Computed values

With PET-MAD-S 1.6+D3(BJ) (machine-learned potential), we obtain for At2 Cs2 K2 O1 in I4/mmm (on the lattice of Cs2Rb2OAt2) a lowest Γ-point phonon frequency excluding acoustic modes (imaginary reported as negative) of 28.74 cm^-1.
Calculations on WB2 in R-3m with BEEF-vdW yield an atomic volume of 9.2 Å³ per atom. When WB2 (P6/mmm) is measured, the volume is 8.03 Å³/atom (diffraction).
Calculations on Hf2 S4 Se1 Te1 Zr1 in Cm with BEEF-vdW yield a heat of formation of -1.45 eV per atom.
Calculations on Mo4 S3 Se1 Te4 in P3m1 (+1.6% biaxial strain in the (0001) plane, other dimensions held) with r2SCAN+rVV10 yield a mean distance to the closest neighbouring atom of 2.591 Å, a shortest S nearest-neighbour distance of 2.461 Å and a largest S–ligand distance in the first coordination shell of 2.468 Å.
With PBEsol+D3(BJ), we obtain for KAg2PTe4 in I-42m (remark: doubtful: it relaxed to a cell whose proportions differ from the given one's by over 8%) a computed band gap of 0.00 eV.
Calculations on Sn6Si3Ge in R3m (+1% uniaxial strain along [11-20]) with vdW-DF2 yield an atomic volume of 32.9 Å³ per atom.
With GGA-PBEsol, we obtain for Ag2 Cd1 S1 Se3 Si1 in Cm (remark: without LO-TO splitting) a maximum zone-center phonon frequency (no LO-TO splitting) of 462 cm^-1.
Calculations on magnesium oxide with HSE06 hybrid DFT yield a computed band gap of 6.59 eV. As measured, MgO (Fm-3m) has a band gap of 7.8 eV (direct).
Calculations on LiIn2BiI6 in R3 with PET-MAD-S 1.6 (machine-learned potential) yield an atomic volume of 45.1 Å³ per atom.
With GGA-PBEsol, we obtain for Al1 Mn3 Sn2 in Cmmm (remark: not the ground state) a polycrystalline shear wave velocity of 2.471 km s⁻¹ and a Debye temperature from elastic constants of 333.0 K.
Calculations on As1 Cu1 Pd1 in P4/nmm with r2SCAN meta-GGA yield a computed band gap of 0.00 eV.
Calculations on Cd6 Te7 Zn1 in R3m with GGA-PBEsol yield an average electron effective mass of 0.06 mₑ.